Calculated properties

Nb7Ni (space group Im-3m)
functional: DFT (PBEsol)
bulk modulus B: 187 GPa

ZnO (space group R3m)
functional: PBEsol+D3
CBM effective mass: 0.14 mₑ
lab value: ZnO (P63mc): electron mass 0.3 m_e

Sc3S (space group Cmcm), under uniaxial strain of -1.5% in the [010] direction
functional: DFT (r2SCAN)
lattice parameter a: 3.534 Å
unit-cell edge length b: 10.79 Å
lattice constant c: 8.351 Å
density: 3.481 g/cc
average nearest-neighbor distance: 2.676 Å
shortest Sc nearest-neighbour distance: 2.674 Å

CoNi5Si3 (space group I-4m2), at the lattice parameters of CoPt5Si3
functional: DFT (r2SCAN)
N(E) within ~0.2 eV of E_F: 0.557 states/eV per atom
Hill-averaged shear modulus G_H: 37.81 GPa
VRH Young's modulus: 94.51 GPa
elastic tensor component C11: 121.2 GPa
elastic tensor component C12: 31.08 GPa
elastic tensor component C13: 38.22 GPa

LaHgGa2Al4 (space group P4/mmm)
functional: HSE12s
calculated energy band gap: 0.00 eV

KSrSb (space group P6_3/mmc)
functional: HSE12
calculated smallest direct gap: 1.244 eV
directionally averaged hole effective mass (harmonic mean): 0.183 mₑ

HfAl3C3Si (space group R3m)
functional: DFT (PBEsol)
volume: 12.1 Å³ per atom

rutile NbO2 (space group P42/mnm)
functional: hybrid DFT (HSE06)
N(E) within ~0.2 eV of E_F: 0.279 states/eV per atom

Ta9Ir (space group C2/m), under uniaxial strain of +1% in the [010] direction
functional: DFT (r2SCAN)
volume: 17.6 Å³ per atom

Ni2AgRu4 (space group Imm2)
functional: DFT (LDA)
remark: doubtful: it includes the strain energy of another functional's geometry
formation energy per atom: 0.22 eV per atom

Mg2Pb3GeSn2Te8 (space group C2/m)
functional: DFT (PBEsol)
volume: 30.0 Å³ per atom

FePSe4 (space group C2/m)
functional: rev-vdW-DF2
calculated energy band gap: 0.00 eV

TiMoRu2 (space group P4/mmm), ε_biax = -1.6% in the (100) plane
functional: DFT (r2SCAN)
Fermi velocity averaged over the Fermi surface: 4.411 10⁵ m/s
E(ε) − E(0): 11.58 meV per atom
average in-plane stress (tensile positive): -7.676 GPa

ordered Mg0.5Zn0.5SiO3 (space group P3m1)
functional: MACE-MPA-0 (machine-learned potential)
remark: without LO-TO splitting
highest optical phonon frequency at Γ: 995 1/cm

MgScGa6 (space group P4/mmm)
functional: DFT (r2SCAN)
N(E) within ~0.2 eV of E_F: 0.442 states/eV per atom

AgGaS2 (space group P3m1), +3% uniaxial strain along [11-20]
functional: GW (G0W0@HSE06)
calculated smallest direct gap: 2.011 eV
lab value: unstrained AgGaS2 (chalcopyrite, I-42d): band gap 2.73 eV (300 K)

Fe2YO (space group Imma)
functional: PBEsol+DMFT
calculated energy band gap: 0.00 eV

MgTe (space group F-43m)
functional: hybrid DFT (HSE06)
calculated energy band gap: 3.25 eV
lab value: band gap 3.4 eV (zincblende, direct, low temperature)

BaAgAuSiTe3Se (space group P1)
functional: PET-OMat-S (machine-learned potential)
lowest optical phonon frequency at Γ (imaginary shown as negative): 23.65 1/cm

ZrV2C2 (space group R-3m)
functional: optB88-vdW
N(E) within ~0.2 eV of E_F: 0.456 states/eV per atom

MoNi4 (space group I4/m), ε_biax = +2% in the (110) plane
functional: mBEEF
N(E) within ~0.2 eV of E_F: 1.012 states/eV per atom

BaGe7P12 (space group R-3)
functional: DFT (PBEsol)
bulk modulus B: 46 GPa

Cd4ZnSTe4 (space group R3m)
functional: hybrid DFT (HSE06)
volume: 32.0 Å³ per atom

HfTaGe (space group P4/nmm)
functional: PET-OMat-S (machine-learned potential)
volume: 18.5 Å³ per atom